Simulation summary

r2SCAN gives Y8GeP3S4 (R-3m) a mean Bader charge (Y) of 1.80 e, a mean Bader charge (Ge) of -2.09 e, a mean Bader charge (P) of -2.00 e and a mean Bader charge (S) of -1.58 e.
r2SCAN+U gives HgNiOsO6 (P312) an electron density of states mass of 1.8 m_e, an effective density of conduction states at 300 K of 6e+19 per cm³, a distance to the next conduction band of its spin of 0.17 eV, a hole mass of 1.5 m_e, a hole density of states mass of 2.1 m_e and an effective density of valence states at 300 K of 7.9e+19 per cm³.
r2SCAN+rVV10 predicts that intermetallic Ca2YHfBi4 (No. 10) has a field gradient Vzz (Y) of -1.25 ×10²¹ V/m², a field gradient's asymmetry (Y) of 0.70, a field gradient Vzz (Hf) of -3.84 ×10²¹ V/m², a field gradient's asymmetry (Hf) of 0.80, a quadrupole coupling size (Hf) of 313 MHz and a highest NQR line (Hf) of 62.5 MHz.
Experiment gives C3HI2NS (P21/c) a volume of 22.12 Å³/atom (295 K, diffraction). r2SCAN+rVV10 predicts that C3HI2NS (P21/c) has a volume of 21.2 Å³/atom.
r2SCAN+rVV10 shifted to the HSE06 gap predicts that NaHgOsO4 (Cmcm) has a refractive index at 589 nm (along a) of 2.20, a refractive index at 589 nm (along b) of 2.14 and a refractive index at 589 nm (along c) of 2.08.
r2SCAN+rVV10 predicts that KPbMgCl6 (P-31c) has a hole mass (in the ab plane) of 16 m_e.
r2SCAN gives intermetallic CaIr2Al2 (No. 127) a mean Bader charge (Ca) of 1.30 e, a mean Bader charge (Ir) of -2.63 e and a mean Bader charge (Al) of 1.98 e.
r2SCAN+U gives cobalt protactinium oxide (Co2PaO4) (No. 74) a magnetisation of 0.73 T.
r2SCAN gives thallium holmium fluoride (TlHoF6) (No. 148) a hole mass (in the ab plane) of 1.8 m_e and a hole mass (along c) of 1.6 m_e.
r2SCAN predicts that intermetallic BaY4Zn5 (No. 123) has a formation energy of -0.32 eV/atom.
r2SCAN predicts that intermetallic La2Mg2Sn3 (No. 12) has an electrons per atom (filled shells, La 5d) of 2.1, a band centre from the Fermi level (filled shells, La 5d) of -1.67 eV, an electrons per atom (filled shells, La 4f) of 0.1, a band centre from the Fermi level (filled shells, La 4f) of -0.91 eV, an electrons per atom (filled shells, Sn 5s) of 1.5 and a band centre from the Fermi level (filled shells, Sn 5s) of -6.93 eV.
r2SCAN gives intermetallic Mg3Zr2Cu4 (No. 164) a nearest neighbours (Cu–Cu) of 2.51 Å, a nearest neighbours (Zr–Cu) of 2.65 Å and a nearest neighbours (Mg–Cu) of 2.66 Å.